{"formula": "corundum-type Ga2O3(10-11)", "case": "slab thickness = 4.2 Å", "xc": "DFT-PBE", "mean distance to the nearest neighbour [Å]": 1.820, "distance between the film's outermost nuclei [Å]": 4.131, "shortest distance between two atoms [Å]": 1.772}
{"formula": "AgCuIn4", "sg": "I422, no. 97", "case": "neutral Ag on the Cu site, 24 atoms per supercell, pure elements as reference", "xc": "DFT-r2SCAN", "defect formation energy [eV]": -0.16}
{"formula": "hexagonal CdTe(10-10)", "case": "slab thickness = 8.1 Å", "xc": "SevenNet-l3i5 (machine-learned potential)", "surface energy [J/m²]": 0.16}
{"formula": "C54 TiSi2", "sg": "Fddd", "experiment": "volume = 14.14 Å³/atom (diffraction)", "xc": "DFT-PBE", "volume [Å³ per atom]": 14.2}
{"formula": "B1 ZrN", "case": "Pb on the Zr site, substitution level 1/16", "xc": "PW91", "remark": "doubtful: it includes the strain energy of another functional's geometry", "substitution energy [eV]": 6.92}
{"formula": "YAlO3", "sg": "R-3c, no. 167", "xc": "HSE06@PBE", "calculated smallest direct gap [eV]": 7.075}
{"formula": "HfTa4C5", "sg": "R-3m, no. 166", "xc": "optB86b-vdW", "remark": "doubtful: it includes the strain energy of another functional's geometry", "energy of formation [eV per atom]": -0.78}
{"formula": "ordered BiSbSe1.5Te1.5", "sg": "C2/m, no. 12", "case": "nanosheet, 2 ML", "xc": "PBE+D3(BJ)", "mean distance to the nearest neighbour [Å]": 2.898, "height between the outermost atoms [Å]": 17.00, "mean spacing of the layers [Å]": 9.745}
{"formula": "LaCoCuSi2", "sg": "I-4m2", "xc": "DFT (LDA)", "density of states within about 0.4 eV of the Fermi level [states/eV per atom]": 0.704, "spin polarisation near the Fermi level [%]": -23.91, "largest spin moment on one atom [μB]": 0.627}
{"formula": "C15 SrPd2", "case": "neutral Pd-site vacancy, 24 atoms/cell", "xc": "DFT-r2SCAN", "density of states within about 0.4 eV of the Fermi level [states/eV per atom]": 0.361}
{"formula": "PbSnSSe", "sg": "R3m, no. 160", "xc": "PET-OMAD-S (machine-learned potential)", "lowest optical phonon at the zone centre (negative if imaginary) [cm⁻¹]": 39.92}
{"formula": "fcc Fe(110)", "case": "slab thickness = 7.4 Å", "xc": "DFT-PBE", "net moment [μB per atom]": 1.96}
{"formula": "TaNO", "sg": "C2/m, no. 12", "experiment": "volume = 13.51 Å³/atom (diffraction)", "xc": "DFT-PBEsol", "volume [Å³ per atom]": 13.4}
{"formula": "SiGe5C6(10-10)", "sg": "P31m, no. 157", "case": "slab thickness = 4.8 Å", "xc": "PET-OMat-S (machine-learned potential)", "surface energy [J/m²]": 1.13}
{"formula": "TiCoNiSi6", "sg": "P3m1, no. 156", "case": "Ru on the Co site, substitution level 1/4", "xc": "DFT-PBE", "substitution energy [eV]": 0.79}
{"formula": "TiTaRu4Al2", "sg": "R-3m", "case": "(11-20) surface, 4.3 Å film", "xc": "PET-OMAD-S (machine-learned potential)", "surface energy [J/m²]": 2.60}
{"formula": "rock-salt HfN(001)", "sg": "Fm-3m, no. 225", "case": "slab thickness = 13.5 Å", "xc": "DFT (LDA)", "density of states within about 0.2 eV of the Fermi level [states/eV per atom]": 0.276}
{"formula": "ordered In0.75Ga0.25Se", "sg": "P3m1, no. 156", "case": "Br on the Se site (site 1 of 4), substitution level 1/16", "xc": "PBEsol+D3", "remark": "doubtful: it includes the strain energy of another functional's geometry", "substitution energy [eV]": -0.02}
{"formula": "hexagonal MoP(11-20)", "case": "slab thickness = 9.6 Å", "xc": "DFT-PBE", "density of states within about 0.2 eV of the Fermi level [states/eV per atom]": 0.881}
{"formula": "PbGe3SSeTe2", "sg": "Pmm2, no. 25", "xc": "SevenNet-l3i5 (machine-learned potential)", "energy of formation [eV per atom]": -0.21}
{"formula": "zinc-blende InN(110)", "case": "slab thickness = 3.6 Å", "experiment": "InN (P63mc): electron affinity = 5.8 eV", "xc": "revTPSS", "electron affinity [eV]": 4.22}
{"formula": "rutile GeO2(100)", "case": "slab thickness = 8.9 Å", "xc": "RPBE", "electron affinity [eV]": 6.44}
{"formula": "VN", "sg": "P6_3/mmc, no. 194", "case": "Al on the vanadium site, substitution level 1/18", "xc": "DFT-PBEsol", "density of states within about 0.4 eV of the Fermi level [states/eV per atom]": 0.547}
{"formula": "chalcopyrite CuAlSe2", "sg": "I-42d, no. 122", "case": "Si on the Al site, substitution level 1/8", "xc": "DFT (LDA)", "substitution energy [eV]": 2.43}